PBEsol run on AlCu2Ti [Fm-3m] finished: unit-cell edge length a = 5.960 Å, density = 6.335 g/cm^3, mean nearest-neighbour distance = 2.581 Å [measured: a = 6.024 Å (diffraction)]